Simulation summary

Task: estimate the GGA-PBEsol result for Sc2In2AlN5 in Cm, monoclinic.
Answer: formation enthalpy -0.9 eV per atom

Q: What does r2SCAN+SOC give for MgHgZnTe3 in P3m1, trigonal (P3m1-type order, 50% pairs of dissimilar atoms) (remark: doubtful: it includes the strain energy of another functional's geometry)?
A: The formation enthalpy is -0.6 eV per atom.

Q: What does GFN1-xTB (tight binding) give for corundum-type Ti2O3 (-1% (10-10) biaxial strain)?
A: The V/N is 9 Å³ per atom.
When unstrained Ti2O3 (R-3c) is measured, the volume is 10.44 Å³/atom (diffraction).

Q: What does r²SCAN give for Cs2NaAgF6 in Fm-3m, cubic?
A: The V/N is 17 Å³ per atom.

Q: What does r2SCAN+rVV10 give for SnS in P63mc, hexagonal (remark: doubtful: it relaxed to a cell whose proportions differ from the given one's by over 8%)?
A: The DOS within ~0.2 eV of EF is 0.040 states/eV per atom.

Task: estimate the SevenNet-l3i5 (machine-learned potential) result for Ba2TaSnO6 in P4/mmm, tetragonal.
Answer: K0 111 GPa

Q: What does r²SCAN give for Sn3Ge3Si6N16 in P1, triclinic (-2.25% (010) biaxial strain) (remark: doubtful: two programs disagree under PBEsol)?
A: The shortest Ge–X distance (X in the first shell) is 1.791 Å.

Q: What does rVV10 give for SrSnBr4 in P4/nmm?
A: The harmonic mean of the directional hole effective masses is 1.038 m_e.

Q: What does GGA-PBE give for SnGe in Fmmm (+2.25% shear strain between [010] and [100])?
A: The DOS within ~0.2 eV of EF is 0.406 states/eV per atom, the strain-induced change in total energy is 1.243 meV/atom and the τ is 0.648 GPa.

Q: What does MACE-MPA-0 (machine-learned potential) give for MnFe2CuGe2 in P3m1, trigonal (remark: without LO-TO splitting)?
A: The highest-frequency Γ mode without LO–TO splitting is 233 cm-1.

Task: estimate the GGA-PBEsol result for ThNi2H2 in P6/mmm, hexagonal.
Answer: V/N 11 Å³ per atom
As measured, ThNi2H2 (P6/mmm) has a volume of 10.25 Å³/atom (diffraction).

Q: What does LDA give for Ni2AuIn3 in Cccm, orthorhombic (at p = 5 GPa)?
A: The DOS within ~0.4 eV of EF is 0.428 states/eV per atom.

Q: What does r²SCAN give for TiTaC2 in P4/mmm, tetragonal?
A: The DOS within ~0.2 eV of EF is 0.283 states/eV per atom, the mean Fermi velocity ⟨vF⟩ is 7.342 10⁵ m/s, the modulus of rigidity (Hill average) is 220.0 GPa, the E_VRH is 531.6 GPa, the elastic stiffness coefficient c11 is 594.5 GPa and the elastic stiffness coefficient c12 is 177.2 GPa.

Task: estimate the LDA result for RuCo4Si10 in Immm, orthorhombic (-0.75% (001) biaxial strain).
Answer: computed band gap Eg 0.0 eV

Task: estimate the RPBE result for AlB2-type ScB2 (+2% strain applied along the [11-20] axis).
Answer: lowest q = 0 optical phonon frequency ν_opt (minus sign if imaginary) 390.6 cm-1

Q: What does GGA-PBE give for H2YGaO4 in Pm, monoclinic (-3% biaxial strain parallel to (001), zero out-of-plane strain) (remark: doubtful)?
A: The harmonic mean of the directional hole effective masses is 1.681 m_e.